Calculated properties

Q: What does PBEsol give for fcc lanthanum (Fm-3m)?
A: The mean carrier speed at the Fermi energy is 4.673 10⁵ m/s, the isotropic shear modulus μ (Hill approximation) is 16.76 GPa, the modulus of elasticity (Hill average) is 42.08 GPa, the energy with respect to the hexagonal close-packed structure is -35.88 meV/atom, the ν_VRH is 0.255 and the longitudinal sound velocity vl (polycrystalline) is 2.720 km/s.
When it is measured, the Poisson's ratio is 0.28 (fcc, polycrystal, derived from measured elastic moduli). When La (dhcp, P63/mmc) is measured, the shear modulus is 14.9 GPa. When La (hcp, P63/mmc) is measured, the Young's modulus is 37.5 GPa. When La (α, P63/mmc) is measured, the longitudinal speed of sound is 2770 m/s, or 2.77 km/s.

Q: What does r2SCAN give for CsCl-type LiAg (remark: doubtful)?
A: The mean carrier speed at the Fermi energy is 9.296 10⁵ m/s.

Q: What does rev-vdW-DF2 give for AgCuAl2 (P4mm) (remark: doubtful)?
A: The mean carrier speed at the Fermi energy is 8.948 10⁵ m/s.

Task: estimate the optB88-vdW result for InAlNAs (R3m) (lattice parameters set to InGaNAs values) (remark: doubtful).
Answer: mean carrier speed at the Fermi energy 3.651 10⁵ m/s

Task: estimate the r2SCAN+rVV10 result for AgAl (P-3m1) (remark: doubtful).
Answer: mean carrier speed at the Fermi energy 7.411 10⁵ m/s

Task: estimate the PBEsol result for CdAl (Pm-3m) (remark: doubtful).
Answer: mean carrier speed at the Fermi energy 15.36 10⁵ m/s and total energy with respect to the Fd-3m structure 28.84 meV/atom

Task: estimate the WC result for Fe2PBr (R-3m).
Answer: mean carrier speed at the Fermi energy 1.471 10⁵ m/s and maximum local spin moment 0.997 μB

Task: estimate the LDA (VWN) result for BiI (bismuth monoiodide) (Pm-3m).
Answer: mean carrier speed at the Fermi energy 7.999 10⁵ m/s

Q: What does vdW-DF-C09 give for Fe2PdNi (P4/mmm) (+3% biaxial strain parallel to (001), zero out-of-plane strain) (remark: doubtful)?
A: The mean carrier speed at the Fermi energy is 4.473 10⁵ m/s.

Q: What does r2SCAN give for L12 TiPt3 (Pm-3m) (biaxial ε∥ = +1%, (110) plane)?
A: The mean carrier speed at the Fermi energy is 2.957 10⁵ m/s.

Task: estimate the revTPSS result for PaN (Fm-3m) (remark: doubtful).
Answer: mean carrier speed at the Fermi energy 4.058 10⁵ m/s

Task: estimate the r2SCAN result for Ge2Si (I4/mmm).
Answer: mean carrier speed at the Fermi energy 11.72 10⁵ m/s and total energy with respect to the P3m1 structure 608.8 meV/atom

Task: estimate the PBEsol result for In3Au (Fm-3m) (remark: doubtful).
Answer: mean carrier speed at the Fermi energy 11.27 10⁵ m/s

Q: What does rSCAN give for NiCuSnBi (P3m1) (remark: doubtful)?
A: The mean carrier speed at the Fermi energy is 8.186 10⁵ m/s.

Q: What does PBEsol give for ordered Si0.5Sn0.5 (P-3m1) (remark: doubtful)?
A: The mean carrier speed at the Fermi energy is 4.411 10⁵ m/s.

Q: What does RPBE give for Mo2RhPt (Pmm2) (+1.6% biaxial strain in the (100) plane, other dimensions held) (remark: doubtful)?
A: The mean carrier speed at the Fermi energy is 3.997 10⁵ m/s.

Task: estimate the LDA result for NiFe (R-3m).
Answer: mean carrier speed at the Fermi energy 3.359 10⁵ m/s and maximum local spin moment 2.164 μB
Experiment gives NiFe (alloy, Fm-3m) an ordered moment of 2.6 μB (for Fe, neutron diffuse scattering).

Task: estimate the LDA result for Sb (antimony) (Pm-3m) (pressure: 2 GPa).
Answer: mean carrier speed at the Fermi energy 16.13 10⁵ m/s

Task: estimate the RPBE result for PbVN2 (R-3m) (pressure: 4 GPa).
Answer: mean carrier speed at the Fermi energy 4.431 10⁵ m/s

Task: estimate the PBE result for NbN (niobium mononitride) (Fm-3m).
Answer: mean carrier speed at the Fermi energy 8.585 10⁵ m/s

Task: estimate the LDA result for VSe2 (vanadium diselenide) (P-3m1) (lattice parameters set to SnSe2 values) (remark: doubtful).
Answer: mean carrier speed at the Fermi energy 1.523 10⁵ m/s

Task: estimate the r2SCAN result for EuHfP2 (R-3m) (pressure: 1.5 GPa).
Answer: mean carrier speed at the Fermi energy 2.296 10⁵ m/s and maximum local spin moment 6.563 μB

Q: What does PW91 give for PdIr (R-3m) (biaxial ε∥ = +2.4%, (0001) plane)?
A: The mean carrier speed at the Fermi energy is 4.122 10⁵ m/s.

Q: What does PBE+D3 give for CuGaO2 (copper gallium oxide) (P3m1) (pressure: 6 GPa)?
A: The mean carrier speed at the Fermi energy is 1.054 10⁵ m/s.